- ordered Hf₀.₂₅Ti₀.₇₅O₂ (space group No. 3), +3% biaxial strain in the (001) plane: DFT (PBEsol) cell volume per atom 11.0 Å3/atom
- osmium germanide OsGe (space group No. 198), +0.8% biaxial strain in the (111) plane: DFT (PBEsol) cell volume per atom 14.7 Å3/atom
- SrHfO₃ (strontium hafnate) (space group No. 74), -1.5% biaxial strain in the (001) plane: PET-MAD-S 1.6 (machine-learned potential) cell volume per atom 13.4 Å3/atom
- LaPt₃Ga₂ intermetallic (space group No. 191), +3% biaxial strain in the (0001) plane: DFT (PBEsol) cell volume per atom 18.7 Å3/atom
- Hf2W5N7 (space group C2/m): DFT (PBE) cell volume per atom 11.8 Å3/atom
- titanium niobium aluminum carbide Ti₃Nb₃Al₂C₄ (space group No. 164), +1.5% biaxial strain in the (10-10) plane: DFT (PBE) cell volume per atom 13.5 Å3/atom
- 3C-silicon carbide (space group No. 216): Tersoff (force field) cell volume per atom 10.1 Å3/atom [observed: volume 10.35 Å³/atom (diffraction)]
- platinum copper tin antimonide Pt₃Cu₃SnSb (space group No. 25): DFT (PBE) cell volume per atom 16.0 Å3/atom
- tungsten molybdenum sulfide W₂MoS₉ (space group No. 65), at 1 GPa: PET-OMAD-S (machine-learned potential) cell volume per atom 26.6 Å3/atom
- ordered TiGe₀.₂₅Si₀.₇₅ (space group No. 146): PET-OMat-S (machine-learned potential) cell volume per atom 15.5 Å3/atom
- strontium hafnium tin oxide Sr₂HfSnO₆ (space group No. 123): rVV10 cell volume per atom 14.2 Å3/atom
- ScPS₄ (scandium thiophosphate) (space group No. 82): DFT-LDA cell volume per atom 20.5 Å3/atom